Simulation summary

| Formula | Symmetry | Case | Functional | Remark | Computed Eg [eV] | measured |
|---|---|---|---|---|---|---|
| CsCaHClF | Pmmm | - | hybrid DFT (HSE06) | - | 4.64 | - |
| CaScAu₄ | P4/mmm | - | hybrid DFT (HSE06) | - | 0.00 | - |
| YSc2ZrSb2 | I4mm | (100) surface, 6.2 Å film | HSE12s | - | 0.00 | - |
| In₂GaSb₃ | P4̄m2 | - | DFT (r2SCAN) | - | 0.00 | - |
| Zr₃Au (110) surface | P4/mmm | film 6.8 angstroms in thickness | r2SCAN+SOC | - | 0.00 | bulk Zr3Au (Pm-3n): band gap 0 eV (a metal, no gap) |
| Zr₂Ti₃N₅ (010) surface | Immm | film 8.8 angstroms in thickness | hybrid DFT (HSE06) | - | 0.00 | - |
| LiSn₃BiTe₅ | - | film, in (112̄0) orientation,, approximately 9 Å thick, indexed in the ordered unit cell, with Ge on the outermost Sn sites | HSE03 | - | 0.73 | - |
| ScZnIn2 | Cmcm | - | hybrid DFT (HSE06) | - | 0.00 | - |
| MnFeCoNi (100) surface | I4̄m2 | film 3.5 angstroms in thickness | HSEsol | - | 0.00 | - |
| Y₄BS₃ | Cmmm | - | DFT (r2SCAN) | - | 0.00 | - |
| HfCuSiAs | P4/nmm | - | optB86b-vdW | - | 0.00 | - |
| MgZnS₂ (112̄0) surface | P3m1 | film 9.7 angstroms in thickness | hybrid DFT (HSE06) | - | 4.03 | - |
| Sc₂PdPt₃Zn₃ | Cm | - | WC | - | 0.00 | - |
| LiMnCl3 | R-3 | - | hybrid DFT (HSE06) | - | 5.02 | - |
| orthorhombic perovskite NaCoF₃ | - | - | HSEsol | not the ground state | 4.48 | - |
| MgGa2Te4 | R-3m | sheet, 2 layers | rVV10 | - | 0.00 | - |
| UBi2 | P4/nmm | - | hybrid DFT (HSE06) | not the ground state | 0.00 | band gap 0 eV (a metal, no gap) |
| CoNi₂Ga₃ (101) surface | P4/mmm | film 10.7 angstroms in thickness | DFT (PBEsol) | - | 0.00 | - |
| Bi₇Sb | R3m | - | hybrid DFT (HSE06) | - | 0.00 | - |
| AgCuAl₂S₄ | I4̄2m | - | hybrid DFT (HSE06) | - | 2.58 | - |
| Mg3Sc4Cu | P4/mmm | (110) surface, 9.2 Å film | hybrid DFT (HSE06) | - | 0.00 | - |
| AgCu₅ (010) surface | Amm2 | film 7.9 angstroms in thickness | hybrid DFT (HSE06) | - | 0.00 | - |
| LiSrMgSiN₃ | C2/m | - | DFT (r2SCAN) | - | 3.57 | - |
| Ni₂InTe | Pbcm | - | HSE12 | - | 0.00 | - |